Mo3VTi4C4 (space group R3m) was studied in DFT (PBEsol), where its volume equals 12.2 Å³/atom. Within DFT (r2SCAN), HgMnCl2 (space group C2/m) is found to have a formation energy of -1.18 eV/atom. Ag3PS4 (space group P-43m) was studied in CAM-B3LYP, where its volume equals 22.6 Å³/atom. When Ag3PS4 (Pmn21) is measured, the volume is 21.32 Å³/atom (diffraction). YAlWO6 (space group P312) was studied in DFT (PBEsol), where its long-wavelength refractive index (mean over directions) equals 2.134 and its birefringence (extraordinary less ordinary index) equals -0.095. Al3B2N4Sb (space group R3m) was studied in DFT (LDA) (remark: doubtful: it includes the strain energy of another functional's geometry), where its formation energy equals -0.88 eV/atom. Within HSE12s, cubic Al3Ti (under uniaxial strain of +0.5% in the [110] direction) (remark: without LO-TO splitting) is found to have a highest zone-center phonon of 357 cm-1. AlB5N6 (space group P3m1) (+2.25% biaxial strain in the (0001) plane, other dimensions held) was studied in HSE06+BSE, where its binding energy of the lowest direct exciton equals 0.751 eV, its energy of the lowest bright exciton equals 5.860 eV and its refractive index at 589 nm with excitons equals 2.155. SbRh3 (space group Pm-3m) ((001) in-plane biaxial strain of -2.4%) was studied in DFT (r2SCAN), where its density of states within about 0.2 eV of the Fermi level equals 0.496 states/eV per atom, its mean Fermi velocity equals 3.690 10⁵ m/s, its energy relative to the unstrained cell equals 20.85 meV/atom and its mean in-plane stress, positive in tension equals -9.505 GPa. ZrZnGa2 (space group P4/mmm) (at 1.5 GPa) was studied in MS-PBEl, where its density of states within about 0.2 eV of the Fermi level equals 0.238 states/eV per atom and its mean Fermi velocity equals 9.286 10⁵ m/s. CuIrBa2 (space group R3m) (at 0.5 GPa) was studied in DFT (r2SCAN), where its lattice constant a equals 4.372 Å, its lattice constant c equals 25.03 Å, its density equals 6.378 g/cm³, its mean distance to the nearest neighbour equals 2.878 Å, its shortest distance from Ba to its first shell of neighbours equals 3.232 Å and its longest distance from Ba to its first shell of neighbours equals 3.234 Å. Within HISS+SOC, SnMg4Se2Te3 (space group R3m) ((0001) in-plane biaxial strain of +2%) is found to have a calculated band gap of 0.48 eV. Cd2MgTe3 (space group Cmc21) (under uniaxial strain of -1.5% in the [001] direction) was studied in DFT (r2SCAN), where its energy relative to the unstrained cell equals 1.273 meV/atom and its uniaxial stress, positive in tension equals -0.775 GPa. Within DFT (PBEsol), AlCoMnTa (space group F-43m) (remark: doubtful: the gap is so narrow that the bands may be crossed or inverted) is found to have a calculated smallest direct gap of 0.117 eV. Within DFT (r2SCAN), Si4S7O (space group P1) is found to have a volume of 21.5 Å³/atom. Within DFT (r2SCAN), Hg2Be3Se3Te2 (space group Cm) is found to have a volume of 23.6 Å³/atom. Within DFT (r2SCAN), Cd2Zn3S3Se2 (space group Imm2) (+3% biaxial strain in the (010) plane, other dimensions held) is found to have a lowest optical phonon at the zone centre (negative if imaginary) of 45.26 cm⁻¹, a mean electronic relative permittivity of 5.963 and a long-wavelength refractive index (mean over directions) of 2.442. Ti3SrBa2O9 (space group P3m1) was studied in OFR2, where its formation energy equals -3.29 eV/atom. Within HISS, Ca2SrF6 (space group P-31m) is found to have a volume of 17.0 Å³/atom. Cd3ZnS3Se (space group P3m1) was studied in HSE12, where its calculated smallest direct gap equals 2.123 eV. Within HSEsol, Mo4NbV (space group P-3m1) is found to have a volume of 15.0 Å³/atom. Within DFT (PBEsol), PtCa2O4 (space group Cmmm) is found to have a hole mass (harmonic mean over directions) of 1.655 m_e, a shear modulus (Hill average) of 51.68 GPa, a Young's modulus (Hill average) of 133.1 GPa, a Poisson's ratio (Hill average) of 0.288 and a longitudinal speed of sound in a polycrystal of 5.538 km/s. Within PET-OMAD-S (machine-learned potential), Ge13C (space group I-4m2) ((001) in-plane biaxial strain of -1%) (remark: without LO-TO splitting) is found to have a highest zone-center phonon of 488 cm-1. Within DFT (PBEsol), AlAuSr2 (space group R3m) is found to have an elastic constant C13 of 13.74 GPa, an elastic constant C33 of 21.00 GPa, an elastic constant C44 of 5.83 GPa, a Poisson's ratio (Hill average) of 0.314, a longitudinal speed of sound in a polycrystal of 2.701 km/s and a transverse speed of sound in a polycrystal of 1.407 km/s. Within DFT (LDA), Cd2HgZnTe4 (space group Pmm2) is found to have a hole mass (harmonic mean over directions) of 0.092 m_e, a shear modulus (Hill average) of 17.18 GPa, a Young's modulus (Hill average) of 46.01 GPa, a Poisson's ratio (Hill average) of 0.339 and a longitudinal speed of sound in a polycrystal of 3.293 km/s.